DFT results

r²SCAN gives Mg4Ta3W2Au5 [P4/mmm, #123] a volume per atom of 17.4 Å3/atom. r2SCAN+U predicts that Zn2Ni3O8 [R-3m, #166] has a modulus of rigidity of 55 GPa and a modulus of elasticity in tension of 147 GPa. HSE06 gives BaO (barium oxide) [P63/mmc, #194] a volume per atom of 24.7 Å3/atom. r²SCAN gives LiCuS2 [Pnnm, #58] a volumetric mass density of 3.38 g/cm3, a decomposition energy ΔEd (compound minus competing phases) of 65 meV atom⁻¹ and a cohesive energy Ec of 3.49 eV/atom. r2SCAN+rVV10, from the Fermi surface gives In2BrCl2 [P4/mmm, #123] an average plasma frequency ωp of 3.10 eV. r²SCAN gives the (01-13) surface of MgAl4Ti5N10 [P3m1, #156] an E_surf of 2.04 J m⁻². r²SCAN predicts that the (103) surface of NbW2GeSi5 [I4mm] has an E_surf of 2.11 J m⁻². r2SCAN+rVV10 predicts that ZnAuPS4 [I-4] has an incompressibility of 52 GPa. r2SCAN+U predicts that MoF3 (molybdenum trifluoride) [R32, #155] has an incompressibility of 31 GPa. r²SCAN predicts that Li10Au3Ge3Te2 [R3m, #160] has a modulus of rigidity of 19 GPa and a modulus of elasticity in tension of 51 GPa. r²SCAN predicts that Ti2WC3 [P-3m1] has a volume per atom of 10.2 Å3/atom. HSE06 gives Ba2Bi2TiNb2O12 [R-3m, #166] a computed direct band gap of 3.83 eV, a computed SOC-corrected band gap of 3.66 eV, a volumetric mass density of 6.83 g/cm3 and a decomposition energy ΔEd (compound minus competing phases) of 49 meV atom⁻¹. r²SCAN predicts that BeSiB2N4 [I-42m, #121] has a net magnetization of 0.00 μ_B/atom. AMSET without the carriers' screening of phonons (r2SCAN's bands fitted to HSE06's, with spin-orbit coupling) predicts that ZnSb2 [Pna21] (temperature: 900, bands: hse06, carriers: electrons, doping: 19) has a polar optical phonon scattering rate of electrons in the pure crystal at 900 K of 25.0 per ps and an AMSET thermopower at n = 10¹⁹ cm⁻³ and T = 900 K of -437 uV/K. r²SCAN gives Ru4Ge3Si [R3] an incompressibility of 194 GPa. r²SCAN predicts that Ti2BeB3 [Imma, #74] has a volumetric mass density of 4.15 g/cm3, a decomposition energy ΔEd (compound minus competing phases) of 28 meV atom⁻¹, a cohesive energy Ec of 6.15 eV/atom and an electronic DOS g(EF) of 0.25 per eV per atom. r²SCAN gives LuB4 (lutetium tetraboride) [P4/mbm, #127] a room-temperature resistivity of 20.5 μΩ·cm. r2SCAN, from the optical spectrum gives La3AlO5 [P4/mmm] a Drude plasma frequency of 3.50 eV. r²SCAN gives Rb4O [I4/mmm, #139] a lowest of the three principal plasma energies of 2.41 eV, a second-largest principal plasma energy ħω_p as a fraction of the largest of 1, a solar absorptance αs (flat surface) of 53 %, a daylight transmittance at a film thickness of 10 nm of 90 %, a plasmonic quality factor −ε1/ε2 at 633 nm of 0.54 and a power reflection coefficient at 633 nm of 36 %. r2SCAN+rVV10 predicts that Li3W2O7 [Cmc21, #36] has a volume per atom of 10.2 Å3/atom. r²SCAN gives potarite (PdHg) [P4/mmm, #123] a net magnetization of 0.00 μ_B/atom. r²SCAN gives RuRh3Be16Al4 [Pm, #6] a volume per atom of 9.4 Å3/atom. ensemble Monte Carlo (on r2SCAN's valleys corrected by HSE06) gives chalcopyrite copper gallium sulfide (bands: hse06, direction: fastest, kelvin: 300, field: 100, length: 50) a peak electron drift velocity of 1.75 10⁷ cm/s, an electric field to reach 90% of the maximum electron drift velocity of 27 kV/cm, a threshold field Eth for peak electron velocity of 39 kV/cm, a drop in electron drift velocity from its peak to its value at twice the peak field of 30 %, an electron drift velocity vd at E = 100 kV/cm of 0.99 10⁷ cm/s and an average electron energy at 100 kV/cm of 0.636 eV. r²SCAN predicts that the (130) surface of RhIrO4 [Cmmm, #65] has an E_surf of 1.88 J m⁻². r²SCAN gives BaIr2B2 [I4/mmm, #139] a volume per atom of 17.8 Å3/atom. r²SCAN gives the (331) surface of ScOs2Ga [Fm-3m, #225] an electron work function of 3.78 eV. r²SCAN gives Co3PtGa4 [P4/mmm] a volume per atom of 12.5 Å3/atom. As measured, GeSe (Pnma) has a volume of 22.57 Å³/atom (diffraction). HSE06+D3 gives orthorhombic germanium selenide a volume per atom of 23.2 Å3/atom. r²SCAN gives Ca3ReN3 [P63/m, #176] a volume per atom of 17.1 Å3/atom. PBEsol gives Zn(OH)Cl [Pna21, #33] an incompressibility of 10 GPa. r2SCANh predicts that YFeO3 (yttrium orthoferrite) [R3c, #161] has a net magnetization of 0.00 μ_B/atom. In experiments on RbTaO3 (C2/m), the volume is 16.53 Å³/atom (diffraction). r²SCAN predicts that tetragonal perovskite rubidium tantalate has a volume per atom of 13.3 Å3/atom.